ZrV₃Se₈ (R3̄m, No. 166)
functional: rev-vdW-DF2
volume: 21.6 Å3/atom

TcCuF₆ (R3̄, No. 148), under biaxial strain of +0.75% in the (0001) plane
functional: SevenNet-0 (machine-learned potential)
volume: 14.3 Å3/atom

ordered In₀.₈Ga₀.₂As₀.₆Sb₀.₄ (Imm2, No. 44), under biaxial strain of +2.25% in the (010) plane
functional: DFT (r2SCAN)
volume: 25.1 Å3/atom

MgAl₂Se₂Te₂ (C2, No. 5)
functional: DFT-PBEsol
volume: 28.4 Å3/atom

Ta₂Pd₃Pt₃ (Pmmm, No. 47)
functional: DFT-PBEsol
volume: 15.1 Å3/atom

ScMn2 (Fd-3m)
functional: HISS
remark: doubtful
volume: 20.9 Å3/atom

PdAuAl₂ (P3̄m1, No. 164)
functional: MACE-MPA-0 (machine-learned potential)
volume: 17.8 Å3/atom

BeMnO2 (I-42d)
functional: TM
remark: not the ground state
volume: 9.6 Å3/atom

ZnPbHg6S8 (Pm)
functional: PET-OMAD-S (machine-learned potential)
volume: 25.4 Å3/atom

Ta₃IrNi₃Si₅ (R3m, No. 160)
functional: MACE-MPA-0 (machine-learned potential)
volume: 15.4 Å3/atom

LaSc₃As₄Se₄ (Pm, No. 6)
functional: hybrid DFT (HSE06)
volume: 21.1 Å3/atom

Cs₂CuIrCl₆ (Fm3̄m, No. 225)
functional: DFT (r2SCAN)
volume: 24.6 Å3/atom

VIr₄Fe₃ (I4/mmm, No. 139)
functional: DFT-PBEsol
remark: not the ground state; doubtful: it relaxed to a cell whose proportions differ from the given one's by over 8%
volume: 12.7 Å3/atom

ScHSSe (Cmc2₁, No. 36)
functional: PET-MAD-S 1.6+D3(BJ) (machine-learned potential)
volume: 21.7 Å3/atom

C2H2N4O12 (P21/c), -1.2% biaxial strain in the (010) plane
functional: r²SCAN+D3(BJ)
volume: 11.0 Å3/atom
measured: unstrained C2H2N4O12 (P21/c): volume 11.43 Å³/atom (173 K, diffraction)

UIr₃B₂ (P6/mmm, No. 191), uniaxially strained by +1.5% along [0001]
functional: DFT (r2SCAN)
volume: 13.6 Å3/atom
measured: unstrained UIr3B2 (P6/mmm): volume 13.24 Å³/atom (diffraction)

Na₂La₂BiCl₅ (I4/mmm, No. 139)
functional: r²SCAN+D3(BJ)
volume: 34.4 Å3/atom

In₅NAs₄ (I4/mmm, No. 139)
functional: PET-OMat-S (machine-learned potential)
volume: 22.0 Å3/atom

ordered Zr₀.₇₅Ti₀.₂₅O₂ (P4̄3m, No. 215)
functional: r²SCAN+rVV10
volume: 10.9 Å3/atom

K₃TaSeTe₃ (R3m, No. 160)
functional: SevenNet-0 (machine-learned potential)
volume: 37.8 Å3/atom

Mo₃B₂ (P4/mbm, No. 127)
functional: PET-MAD-S 1.6 (machine-learned potential)
volume: 11.4 Å3/atom

AgInTe₂ (P3m1, No. 156)
functional: MACE-MPA-0 (machine-learned potential)
volume: 35.2 Å3/atom
measured: AgInTe2 (I-42d): volume 33.02 Å³/atom (diffraction)

AgAlS₂ (Pna2₁, No. 33)
functional: hybrid DFT (HSE06)
volume: 21.5 Å3/atom
measured: AgAlS2 (P3m1): volume 18.14 Å³/atom (diffraction)

β-HgS (F4̄3m, No. 216), under biaxial strain of +1.5% in the (001) plane
functional: MACE-MPA-0 (machine-learned potential)
volume: 27.3 Å3/atom
measured: unstrained HgS (F-43m): volume 25.05 Å³/atom (diffraction)

SrCu₂O₂ (I4₁/amd, No. 141), under biaxial strain of +1.5% in the (100) plane
functional: rigid-ion Morse (force field)
volume: 14.0 Å3/atom

CsFe₂P₂ (I4/mmm, No. 139)
functional: DFT-PBEsol
volume: 19.7 Å3/atom

Hf₂NiSi₂ (C2/m, No. 12), under biaxial strain of -1.2% in the (001) plane
functional: DFT-PBEsol
volume: 15.1 Å3/atom

Cs₂RbTaOF₅ (I4mm, No. 107)
functional: PET-OMat-S (machine-learned potential)
volume: 22.0 Å3/atom

Sc₄NiPd₂Zn (R3̄m, No. 166)
functional: MACE-MPA-0 (machine-learned potential)
volume: 17.8 Å3/atom

Li₁₀SiP₂Se₁₂ (P4₂mc, No. 105), uniaxially strained by +0.5% along [100]
functional: PET-OMat-S (machine-learned potential)
volume: 22.8 Å3/atom

MnRuRhGe (F-43m)
functional: MACE-MPA-0 (machine-learned potential)
volume: 13.9 Å3/atom

Co4N (Pm-3m), +2% uniaxial strain along [001]
functional: SCAN
volume: 10.3 Å3/atom